Calculated properties

Q: What does DFT-r2SCAN give for Cs₂CuTlF₆ (Fm3̄m)?
A: The volume is 18.5 Å³/atom.

Q: What does MACE-MPA-0 (machine-learned potential) give for Zr2MnIr2CuAl2 (P-4m2)?
A: The volume is 15.7 Å³/atom.

Q: What does rev-vdW-DF2 give for GaSeBr₇ (Pc) (ε_[100] = +1%, uniaxial)?
A: The volume is 33.6 Å³/atom.
In the lab, unstrained GaSeBr7 (Pc) shows a volume of 33.69 Å³/atom (208 K, diffraction).

Q: What does DFT-HSE06 give for AlHf₂NbO₈ (I4̄m2)?
A: The volume is 11.9 Å³/atom.

Q: What does DFT-r2SCAN give for Ag₃BiSe₄ (Pmm2)?
A: The volume is 28.4 Å³/atom.

Task: estimate the DFT-r2SCAN result for Cr2Mn3Al (P4/mmm) (at 5 GPa).
Answer: volume 11.0 Å³/atom

Q: What does DFT-PBEsol give for Ag₃Pd₃InSb (Imm2) (+2.4% biaxial strain parallel to (010))?
A: The volume is 17.5 Å³/atom.

Q: What does DFT-PBEsol give for Ti2Si2MoC5 (P3m1) (P3m1 order with 0% unlike pairs)?
A: The volume is 11.8 Å³/atom.

Q: What does optPBE-vdW give for Cd4Cu3 (I4/mmm)?
A: The volume is 17.7 Å³/atom.

Q: What does DFT-HSE06 give for CdS (R3m)?
A: The volume is 25.5 Å³/atom.
In the lab, CdS (F-43m) shows a volume of 24.81 Å³/atom (diffraction).

Task: estimate the SevenNet-0 (machine-learned potential) result for beta-MoSi₂.
Answer: volume 13.6 Å³/atom
Experimentally, MoSi2 (I4/mmm) has a volume of 13.42 Å³/atom (diffraction).

Q: What does MACE-MPA-0 (machine-learned potential) give for HfVO₄ (I4₁md) (ε_[100] = +1%, uniaxial)?
A: The volume is 11.7 Å³/atom.

Task: estimate the r2SCAN+D3(BJ) result for AuCl3 (P21/c) (at 2 GPa).
Answer: volume 23.3 Å³/atom
In the lab, AuCl3 (P21/c) at ambient pressure shows a volume of 26.81 Å³/atom (diffraction).

Task: estimate the DFT-r2SCAN result for Ag₅Ga₃ (C2/m).
Answer: volume 16.9 Å³/atom

Q: What does DFT-r2SCAN give for MgSc₃O (Cmcm)?
A: The volume is 18.5 Å³/atom.

Task: estimate the DFT-PBEsol result for W₂Si (P3̄1m).
Answer: volume 17.5 Å³/atom

Task: estimate the DFT-r2SCAN result for In₄SiS₃ (Fmmm).
Answer: volume 21.8 Å³/atom

Task: estimate the DFT-HSE06 result for TiCu2Zn (P4/mmm).
Answer: volume 13.7 Å³/atom

Q: What does SevenNet-0 (machine-learned potential) give for TaPd7 (I4/mmm) (+3% biaxial strain in the (110) plane)?
A: The volume is 16.0 Å³/atom.

Task: estimate the DFT-HSE06 result for scheelite ScVO₄ (+0.5% biaxial strain parallel to (001)).
Answer: volume 10.5 Å³/atom
Measurements on unstrained ScVO4 (I41/amd) find a volume of 11.79 Å³/atom (296 K, diffraction).

Task: estimate the rVV10 result for tetragonal rutile SnO₂.
Answer: volume 12.7 Å³/atom
Measurements on it find a volume of 11.92 Å³/atom (diffraction).

Task: estimate the DFT-r2SCAN result for V₈Au (I4/mmm) (ε_[001] = +2%, uniaxial).
Answer: volume 13.8 Å³/atom

Task: estimate the r2SCAN+SOC result for ScTi3P2 (I4mm).
Answer: volume 15.6 Å³/atom

Q: What does DFT-HSE06 give for Ti3TaTl2C2 (P3m1)?
A: The volume is 15.1 Å³/atom.